* Fe₂ZnSi (space group P4/mmm, No. 123), +3% uniaxial strain along [001]: LDA (VWN) net spin moment 0.33 μB/atom
* ordered Hf₀.₂₅Ti₀.₇₅Se₂ (space group C2/m, No. 12): DFT (r2SCAN) atomic volume 22.7 Å³ per atom
* Ca₂Ag₄Zn₃Ga (space group P-4m2, No. 115): DFT (PBEsol) theoretical band gap 0.00 eV
* alpha-AgGaO2 (space group R-3m), +0.8% uniaxial strain along [0001]: DFT (r2SCAN) (remark: doubtful) hole effective mass mh* harmonically averaged over directions 0.715 mₑ
* ordered MnSn₀.₅Ge₀.₅ (space group I4mm, No. 107): DFT (LDA) electronic DOS in a window of about ±0.2 eV centered on the Fermi energy 0.622 states/eV per atom, avg. Fermi velocity vF 1.375 10⁵ m/s
* NaCl (sodium chloride) (space group R3m, No. 160), -1.5% biaxial strain in the (11-20) plane: DFT (PBEsol) theoretical direct band gap 4.759 eV [experiment: unstrained NaCl (NaCl structure, Fm-3m): band gap = 8.5 eV (approximate value)]
* Co₂Pt₂PdNi (space group P4mm, No. 99), -1.5% biaxial strain in the (001) plane: PBEsol+DMFT largest screened d-shell local moment in the paramagnetic phase 1.489 μB, maximum instantaneous local moment of a d shell 1.857 μB, quasiparticle mass enhancement 2.970
* Ta2W2Ru (space group I4/mmm): DFT (LDA) atomic volume 15.7 Å³ per atom
* AcOH (space group R-3m): DFT (PBEsol) elastic stiffness c33 123.7 GPa, elastic stiffness c44 34.30 GPa, Poisson's ratio νH in the Hill approximation 0.286, longitudinal wave velocity of the polycrystalline aggregate 4.167 km/s, shear sound speed (polycrystalline) 2.280 km/s, θD from the mean sound velocity 293.4 K
* Lu₃GeS₂ (space group C2/c, No. 15): DFT (r2SCAN) atomic volume 21.0 Å³ per atom
* Li6PO5I (space group F-43m), +3% biaxial strain in the (001) plane, other dimensions held: DFT (r2SCAN) electron effective mass m* 0.53 mₑ
* ZrSi₅Ge₆ (space group P3m1, No. 156): DFT (PBEsol) electronic DOS in a window of about ±0.4 eV centered on the Fermi energy 0.294 states/eV per atom
* Bi2CuAgO4 (space group P-6m2): MACE-MPA-0 (machine-learned potential) elastic stiffness c44 9.34 GPa, Poisson's ratio νH in the Hill approximation 0.393
* GeH₃Cl (chlorogermane) (space group Cmc2₁, No. 36), +2% biaxial strain in the (001) plane: r²SCAN+D3(BJ) hole effective mass mh* harmonically averaged over directions 1.439 mₑ, elastic strain energy 0.490 meV atom⁻¹, avg. in-plane stress (+ = tension) 0.243 GPa
* ordered FeAsTe₀.₅Se₀.₅ (space group P-1, No. 2): r²SCAN+rVV10 (remark: doubtful) hole effective mass mh* harmonically averaged over directions 1.226 mₑ
* YPdAl₅ (space group P4/mmm, No. 123): LDA+U atomic volume 17.6 Å³ per atom
* cubic zinc peroxide: DFT (PBEsol) reflectivity R(λ = 589 nm) 13.88 %, n(589 nm) 2.188, 589 nm extinction coefficient 0.000, n(193 nm) 2.130, 193 nm extinction coefficient 0.573
* Cu₉In₂Ge (space group I4/mmm, No. 139), I4/mmm order with 67% unlike pairs: DFT (PBEsol) bulk modulus B 136 GPa
* VCoGe (space group P4/nmm, No. 129): AM05 electronic DOS in a window of about ±0.2 eV centered on the Fermi energy 0.424 states/eV per atom
* ordered Al₀.₅Ga₀.₅B₂ (space group Fmm2, No. 42): DFT (r2SCAN) mass per unit volume 4.327 g/cm3, average nearest-neighbor distance 1.966 angstrom, cell parameter a 6.060 angstrom, b-axis lattice constant 10.48 angstrom, length of lattice vector c 13.53 angstrom
* Mg₂SiS₄ (space group P-3m1, No. 164), +1% uniaxial strain along [11-20]: SCAN+rVV10 hole effective mass mh* harmonically averaged over directions 2.048 mₑ
* MgTiCdGa (space group Pmmm, No. 47), -1% biaxial strain in the (010) plane: LAK reflectivity R(λ = 589 nm) 47.96 %, n(589 nm) 3.305, 589 nm extinction coefficient 2.621, n(193 nm) 0.808, 193 nm extinction coefficient 2.626
* ordered NiWSi₁.₅Ge₀.₅ (space group P4mm, No. 99): DFT (PBEsol) lowest zone-center optical phonon frequency (negative if imaginary) 54.54 cm-1
* VPt₃ (space group P6₃/mmc, No. 194), no spin: DFT (LDA) (remark: doubtful: it includes the strain energy of another functional's geometry) energy relative to the ferromagnetically initialized configuration -25.74 meV per V atom
* NiCu₂Mn₂O₆ (space group R3, No. 146): DFT (PBEsol) electron effective mass m* 1.36 mₑ
* BaPb₂ (space group P6/mmm, No. 191): OFR2 atomic volume 37.8 Å³ per atom
* Föppl-structure lithium peroxide, -4.5% biaxial strain in the (10-10) plane: hybrid DFT (HSE06) atomic volume 7.5 Å³ per atom [experiment: unstrained LiO (P63/mmc): volume = 8.47 Å³/atom (diffraction)]
* LaSn₂TaO₆ (space group R-3, No. 148): SevenNet-0 (machine-learned potential) enthalpy of formation -2.32 eV per atom
* Nb₂RuCu₃ (space group P6₃/mmc, No. 194), on the lattice of Nb2RuAl3: hybrid DFT (HSE06) electronic DOS in a window of about ±0.4 eV centered on the Fermi energy 0.839 states/eV per atom
* Mg2Mn2S3Te (space group R3m): hybrid DFT (HSE06) net spin moment 1.25 μB/atom
* TaSn₂PtS₈ (space group P2/m, No. 10), -0.5% biaxial strain in the (001) plane: r²SCAN+rVV10 atomic volume 21.4 Å³ per atom
* LiIBr2 (space group R-3m): DFT (r2SCAN) electron effective mass m* 0.37 mₑ